Calculated properties

We ran HSE06@PBE on a nanosheet of BiSb3SeTe5 in Cm (1 layer) (remark: doubtful) and found that its CBM depth below vacuum is 4.05 eV.
We ran r2SCAN0 on N substituting for O (site 3 of 3) in Y2V2O7 in C2/m (1 in 21) and found that its calculated occupied-unoccupied gap is 2.416 eV, its net spin magnetisation per cell is 5 μB and its highest spin moment of any atom is 1.017 μB.
We ran LDA on Cu7Al3 in C2/m (remark: doubtful: it includes the strain energy of another functional's geometry) and found that its E_form is -0.22 eV per atom.
We ran HSE06 on Co5Si in P4/mmm (remark: doubtful: the cells may be in different spin or electronic states, so their differences needn't come from the stated change) and found that its electronic density of states near the Fermi level (within about 0.2 eV) is 0.391 states/eV per atom, its electron spin polarization in an energy window around E_F is -40.97 % and its highest spin moment of any atom is 2.093 μB.
When the neutral V_Nb defect (site 2 of 2) in HfTaNbN3 in P3m1 (48-atom cell) is calculated with HSE06, the electronic density of states near the Fermi level (within about 0.4 eV) is 0.244 states/eV per atom.
When a slab cut parallel to the (110) plane of FeSi2 (iron disilicide) (about 8 Å thick, with Co for the outermost Fe) is calculated with GAM, the electronic density of states near the Fermi level (within about 0.2 eV) is 0.794 states/eV per atom.
When Nb2TaAu2 in Fmmm is calculated with vdW-DF3-opt1, the electronic density of states near the Fermi level (within about 0.4 eV) is 0.661 states/eV per atom.
We ran optB88-vdW on the neutral Pd_Ag defect in V2PdAgS4 in P-3m1 (32-atom cell, from the pure elements) (remark: doubtful: it includes the strain energy of another functional's geometry) and found that its formation energy is -0.25 eV.
When a nanosheet of Nb3Se2 in I4/mmm (1 layer) is calculated with rVV10, the electronic density of states near the Fermi level (within about 0.2 eV) is 0.402 states/eV per atom.
We ran r2SCAN on Ba2MnB2O6(100) in C2/m (12.5 Å film) (remark: not the ground state) and found that its magnetic moment per atom is 0.45 μB per atom.
When the (100) surface of Rh2PtIn in I4/mmm (4.0 Å film) is calculated with MS-B86bl (remark: doubtful: it includes the strain energy of another functional's geometry), the surface energy per unit area is 1.67 J/m2.
When a nanosheet of HfS2 (hafnium disulphide) in R-3m (3 layers) is calculated with MGGAC, the CBM depth below vacuum is 5.29 eV.
When the Ni_Pt defect in Ru6Pt in P-3m1 (25% Ni) is calculated with r2SCAN, the electronic density of states near the Fermi level (within about 0.4 eV) is 0.889 states/eV per atom.
When ThCd2 in P6/mmm is calculated with r2SCAN+SOC (remark: doubtful), the electronic density of states near the Fermi level (within about 0.2 eV) is 0.854 states/eV per atom and the ⟨v_F⟩ is 4.009 10⁵ m/s.
When La4B2O2N3 in Cm is calculated with SevenNet-l3i5 (machine-learned potential), the G_H is 49.03 GPa, the Hill Young's modulus E_H is 131.2 GPa, the maximum phonon frequency at Γ (simulation cell) is 998.3 1/cm, the enthalpy of mixing ΔH_mix from the C2/m end members La4B2N5 and La4B2O5 is -24.65 meV atom⁻¹, the polycrystalline Poisson's ratio ν (Hill average) is 0.338 and the longitudinal sound velocity v_l (polycrystalline) is 5.489 km/s.
When Ti2Rh in I4/mmm is calculated with HISS, the electronic density of states near the Fermi level (within about 0.2 eV) is 0.314 states/eV per atom and the ⟨v_F⟩ is 5.410 10⁵ m/s.
We ran MS0 on Ba2Ag5BiS6 in C2/m (remark: doubtful: it includes the strain energy of another functional's geometry) and found that its E_form is -0.76 eV per atom.
When the Ta_W defect (site 5 of 5) in W5MoIr5Cu in Pm (1 in 10) is calculated with MS0, the electronic density of states near the Fermi level (within about 0.4 eV) is 0.585 states/eV per atom.
When the neutral V_O defect (site 4 of 4) in CaSb2O4 in C2/m (28-atom cell, from the pure elements) is calculated with LDA (remark: doubtful: it includes the strain energy of another functional's geometry), the formation energy is 4.39 eV.
When the (11-20) surface of LaPdAuIn in R3m (9.4 Å film) is calculated with HSE06 (remark: doubtful: it includes the strain energy of another functional's geometry), the surface energy per unit area is 0.97 J/m2.
We ran r2SCAN on ScAu3(001) in Pmmn (14.9 Å film) and found that its work function Φ is 4.43 eV.
We ran PBEsol on Fe2Ni5 in C2/c and found that its lowest Γ-point phonon frequency excluding acoustic modes (imaginary reported as negative) is 139.4 1/cm.
When the Co_Nb defect in Nb3Al2C in P4132 (1 in 12) is calculated with HSE06, the calculated occupied-unoccupied gap is 0.000 eV.
When the neutral H_i defect in Ni8Ge in I4/mmm (27-atom cell) is calculated with BEEF-vdW, the electronic density of states near the Fermi level (within about 0.4 eV) is 1.312 states/eV per atom, the net spin magnetisation per cell is 6.988 μB and the highest spin moment of any atom is 0.369 μB.
We ran rev-vdW-DF2 on the (110) surface of Ba2IrPdIn4 in Amm2 (9.8 Å film) and found that its work function Φ is 3.41 eV.
We ran MS1 on YBiO3(0001) in R-3 (14.8 Å film) and found that its calculated minimum vertical band gap is 2.926 eV. In the lab, YBiO3 (defective fluorite-type cubic, Fm-3m) shows a smallest direct gap of 3.6 eV (film, spectroscopic ellipsometry and optical transmission).
When the Si_In defect (site 2 of 2) in In2GaAl3P6 in Pm (1 in 4) is calculated with r2SCAN+D3(BJ), the calculated largest gap near E_F is 1.410 eV and the calculated occupied-unoccupied gap is 0.000 eV.
When the (11-20) surface of Cd3Zn2S2Te3 in R3m (8.5 Å film) is calculated with HSE06, the calculated minimum vertical band gap is 2.353 eV.
When a (010) film of BiSb3Te6 (about 8 Å thick (on the ordered crystal's own axes), with Se for the outermost Te) is calculated with TASK, the CBM depth below vacuum is 3.93 eV.
When the neutral Cu_As defect in CuIn3As2Se2 in P-4m2 (32-atom cell, from the pure elements) is calculated with SG4, the formation energy is 2.45 eV.
When Fe4Pt3Ni in C2/m is calculated with optPBE-vdW (remark: doubtful: it includes the strain energy of another functional's geometry), the E_form is -0.16 eV per atom.
We ran r2SCAN on the (010) surface of Au2ZnAl2 in Pmmn (8.7 Å film) and found that its surface energy per unit area is 1.06 J/m2.